Calculated properties

crystal & symmetry & measured & theory & remark & formation energy [eV per atom] \\
\hline
orthorhombic NiSiTi & Pnma, no. 62 & - & WC & - & -0.91 \\
rhombohedral lanthanum bismuth indium oxide LaBiIn$_{2}$O$_{6}$ & R32, no. 155 & - & PBEsol & - & -1.92 \\
orthorhombic lithium gallium aluminum germanide Li$_{2}$GaAlGe$_{2}$ & Ima2, no. 46 & - & PBE & - & -0.27 \\
monoclinic GeHfNiSi & Pm, no. 6 & - & PBEsol & doubtful: it includes the strain energy of another functional's geometry & -0.41 \\
orthorhombic BaO$_{6}$SnSrTi & Pmmm, no. 47 & - & PW91 & - & -2.73 \\
tetragonal cadmium zinc oxide Cd$_{4}$ZnO$_{5}$ & I4/mmm, no. 139 & - & PBEsol & doubtful: it includes the strain energy of another functional's geometry & -1.09 \\
fluorite-type O$_{2}$Si & - & O2Si (low-quartz, P3121): formation enthalpy = -910.6 kJ/mol (298 K) & PBE+D3 & doubtful: it includes the strain energy of another functional's geometry & -1.64 \\
monoclinic scandium gallium aluminum oxide ScGa$_{2}$AlO$_{6}$ & Cm, no. 8 & - & LAK & doubtful: it includes the strain energy of another functional's geometry & -2.81 \\
trigonal C$_{3}$GeSi$_{3}$Sn & P3m1, no. 156 & - & rVV10 & - & 0.01 \\
rhombohedral HgSTeZn & R3m, no. 160 & - & PBEsol & doubtful: it includes the strain energy of another functional's geometry & -0.27 \\
Ga4P & P-43m & - & rev-vdW-DF2 & - & 0.14 \\
CrVN2Cl2 & P-6m2 & - & MACE-MPA-0 (machine-learned potential) & not the ground state; doubtful: it includes the strain energy of another functional's geometry & -0.33 \\
ThC12 & Fm-3m & - & PBEsol & - & 1.77 \\
monoclinic hafnium palladium sulfide HfPdS$_{4}$ & P2/m, no. 10 & - & LDA & doubtful: it includes the strain energy of another functional's geometry & -0.94 \\
tetragonal BaBiFS$_{2}$ & P4/nmm, no. 129 & - & rev-vdW-DF2 & - & -1.92 \\
ScAu2 & I4/mmm & formation enthalpy = -250.2 kJ/mol (high-temperature direct synthesis calorimetry) & PBE & doubtful: it includes the strain energy of another functional's geometry & -0.81 \\
tetragonal CaSnPb$_{2}$ intermetallic & P4/mmm, no. 123 & - & LAK & doubtful: it includes the strain energy of another functional's geometry & -0.24 \\
trigonal sodium bismuth iron oxide Na$_{2}$Bi$_{2}$Fe$_{2}$O$_{7}$ & P$\bar{3}$m1, no. 164 & - & PBE+U & - & -1.63 \\
Y2ScInN4 & Cmme & - & rSCAN & doubtful: it includes the strain energy of another functional's geometry & -1.50 \\
Co2Pd & P-6m2 & - & AM05 & doubtful: it includes the strain energy of another functional's geometry & 0.11 \\
orthorhombic W$_{4}$Ag$_{3}$ intermetallic & Fmm2, no. 42 & - & PBE & - & 0.40 \\
In3B3N5P & P3m1 & - & SevenNet-l3i5 (machine-learned potential) & doubtful: it includes the strain energy of another functional's geometry & 0.14 \\
monoclinic cobalt nickel silicide CoNi$_{3}$Si$_{4}$ & Pm, no. 6 & - & PET-OMat-S (machine-learned potential) & - & -0.50 \\
orthorhombic Mg$_{7}$S$_{3}$Se$_{2}$Te$_{2}$ & Imm2, no. 44 & - & PBE & - & -1.19 \\
orthorhombic hafnium zirconium niobium oxide Hf$_{2}$ZrNbO$_{8}$ & C222, no. 21 & - & MACE-MPA-0 (machine-learned potential) & - & -3.37 \\
orthorhombic Ta$_{2}$GaAl intermetallic & Cmmm, no. 65 & - & LDA & - & -0.20 \\
Mo3ReS4Se4 & P-6m2 & - & LDA & doubtful: it includes the strain energy of another functional's geometry & -0.76 \\
cubic Cu$_{3}$P$_{4}$Sb$_{2}$ & P$\bar{4}$3m, no. 215 & - & r²SCAN & - & 0.40 \\
rhombohedral AsI$_{3}$ & R$\bar{3}$, no. 148 & formation enthalpy = -58.2 kJ/mol (D0_5, trigonal, 298 K) & r2SCAN+rVV10 & doubtful: it includes the strain energy of another functional's geometry & -0.49 \\
orthorhombic hafnium zirconium titanium selenide HfZrTi$_{2}$Se$_{8}$ & C222, no. 21 & - & r²SCAN & - & -1.24 \\
hexagonal PSb$_{3}$V$_{5}$ & P6$_{3}$/mcm, no. 193 & - & PBE & - & -0.12 \\
W2CTa & R-3m & - & r²SCAN & - & 0.00 \\